Mn2Fe2Al7 [C2/m] was studied in PET-OMat-S (machine-learned potential), where its formation energy equals -0.3 eV/atom.
In experiments on ZrTe2 (P-3m1), the formation enthalpy is -294.1 kJ/mol, or -1.016 eV/atom (powder, 298.15 K, fluorine combustion calorimetry). Within DFT-LDA, ZrTe2 [R-3m] is found to have a formation energy of -0.9 eV/atom.
Sn3Se4Te2 [P3m1] was studied in TM (remark: doubtful: it includes the strain energy of another functional's geometry), where its formation energy equals -0.1 eV/atom.
Within r2SCAN+rVV10, MnNb2O6 [P4_2/mnm] is found to have a formation energy of -2.8 eV/atom.
BaLuCuCoO5 [P4mm] was studied in rSCAN (remark: doubtful: it includes the strain energy of another functional's geometry), where its formation energy equals -2.3 eV/atom.
ordered Hf0.25Ti0.75S2 [C2/m] was studied in MACE-MPA-0 (machine-learned potential) (remark: doubtful: it relaxed to a cell whose proportions differ from the given one's by over 8%), where its formation energy equals -1.2 eV/atom.
Within MACE-MPA-0 (machine-learned potential), TiWNiSi3 [Amm2] (remark: doubtful: it relaxed to a cell whose proportions differ from the given one's by over 8%) is found to have a formation energy of -0.3 eV/atom.
Within PET-MAD-S 1.6 (machine-learned potential), Pt5CuP [P4/mmm] is found to have a formation energy of -0.3 eV/atom.